Task: estimate the r²SCAN result for ordered Cd0.4Hg0.6S0.4Se0.6 [Cm, #8] (under biaxial strain of -3.6% in the (100) plane).
Answer: lattice constant a 14.34 Å, lattice parameter b 4.142 Å, c lattice constant 10.13 Å, volumetric mass density 6.931 g cm⁻³, mean NN distance 2.569 Å and longest center-to-vertex distance in the S coordination polyhedron 2.587 Å

Task: estimate the HSE06 result for Nb2SbO7F [Cmmm] (+1.5% biaxial strain in the (001) plane) (remark: doubtful).
Answer: hole effective mass (harmonic mean over directions) 2.163 m_0

Q: What does r²SCAN give for In5Zn [Pmma, #51] (in the Mg5Zn lattice)?
A: The mean NN distance is 2.886 Å and the mean radius of the first coordination shell around the indium site is 3.136 Å.

Task: estimate the AM05 result for Mn2P [I4/mcm, #140].
Answer: computed VBM–CBM gap 0.00 eV
In experiments on Mn2P (P-62m), the band gap is 0 eV (a metal, no gap).